DFT results

MgHgSe2 (Cm), (010) surface, 4.3 Å film by r²SCAN -> CBM depth below vacuum 3.84 eV
BaVAsO6 (P312), (11-20) facet, 10.0 Å slab by HLE16 -> CBM depth below vacuum 6.89 eV
TlCdAsBr6 (P312), (11-20) facet, 10.4 Å slab by r²SCAN -> CBM depth below vacuum 3.51 eV
MgH2OCl2 (Pnma), (100) facet, 13.2 Å slab by TPSS -> CBM depth below vacuum 2.08 eV
BaTa2O6 (P-31m), (11-20) surface, 10.7 Å film by PBEsol -> CBM depth below vacuum 3.14 eV
InSb3S6 (P2_1/m), 2D sheet, 2L by MS0 (remark: doubtful: the cells may differ in a second way, such as a distortion that only some of them made, so their differences needn't come from the stated change) -> CBM depth below vacuum 4.50 eV
In3NP2 (Cmc2_1), (110) facet, 11.5 Å slab by r2SCAN+D3(BJ)+SOC -> CBM depth below vacuum 4.35 eV
CuAlSSe (Cc), (010) facet, 3.8 Å slab by PBEsol -> CBM depth below vacuum 3.37 eV
KAsF6 (R-3m), (11-20) facet, 7.5 Å slab by PBEsol -> CBM depth below vacuum 4.02 eV
YAgS2 (P2/m), (100) facet, 13.0 Å slab by LDA -> CBM depth below vacuum 3.41 eV
Pb3CdS2Se2 (R-3m), (10-10) facet, 6.0 Å slab by r2SCAN+rVV10 -> CBM depth below vacuum 4.40 eV
LiPoO2Br (P2_1/m), (010) facet, 8.2 Å slab by HSEsol -> CBM depth below vacuum 3.40 eV
BaMgO2 (P4/nmm), (100) facet, 9.8 Å slab by HISS -> CBM depth below vacuum 0.99 eV
Cu2CdSiSe3Te (Cm), (010) surface, 8.2 Å film by rev-vdW-DF2 -> CBM depth below vacuum 4.28 eV
CdGa2HfO6 (P-3m1), (11-20) facet, 6.8 Å slab by HSE06 -> CBM depth below vacuum 3.27 eV
RbAgO2 (C2/c), (100) facet, 9.8 Å slab by r2SCAN+D3(BJ) -> CBM depth below vacuum 4.72 eV
BaCuPS4 (I-4), (100) facet, 10.1 Å slab by HISS -> CBM depth below vacuum 2.34 eV
CsTlCu2Cl4 (I222), (010) facet, 4.0 Å slab by LDA -> CBM depth below vacuum 2.35 eV
AgInSeTe (Cc), (010) facet, 4.4 Å slab by sX-LDA -> CBM depth below vacuum 4.09 eV
BaSnF6 (Fm-3m), (001) surface, 9.1 Å film by LDA -> CBM depth below vacuum 3.83 eV
ordered MgS0.5Se0.5 (Pmmn), (100) facet, 7.5 Å slab by PBEsol -> CBM depth below vacuum 3.67 eV
SbAsTe3 (Pnma), 2D sheet, 1-layer-thick film by sX-LDA -> CBM depth below vacuum 4.25 eV
RaO (P63/mmc), (11-20) surface, 11.6 Å film by HSE06 -> CBM depth below vacuum 0.76 eV
SrAuBi (F-43m), (110) surface, 12.5 Å film by LDA -> CBM depth below vacuum 3.42 eV
VSe2H (R3m), 2D sheet, 3L by r2SCAN+D3(BJ) -> CBM depth below vacuum 4.47 eV
β-TaNO, (100) facet, 9.8 Å slab by HSEsol -> CBM depth below vacuum 5.00 eV
rock-salt SnSe (Fm-3m), (110) surface, 12.6 Å film by optB88-vdW -> CBM depth below vacuum 4.08 eV; vs experiment: SnSe (orthorhombic (GeS-type, Pnma)): electron affinity 4.03 eV ((100) face, photoemission plus optical absorption)
BeZn3SeTe3 (Cm), (010) facet, 10.3 Å slab by HISS -> CBM depth below vacuum 3.04 eV
Fr2PtH2 (I4/mmm), (100) facet, 8.8 Å slab by MS-PBEl -> CBM depth below vacuum 1.15 eV
InSbTe3 (Pnma), 2D sheet, 1-layer-thick film by rVV10 -> CBM depth below vacuum 4.31 eV
Sc2CF2 (R-3m), 2D sheet, 1-layer-thick film by vdW-DF3-opt1 -> CBM depth below vacuum 4.24 eV
BeZnGe2As4 (I-4), (100) facet, 13.8 Å slab by HSE06 -> CBM depth below vacuum 4.08 eV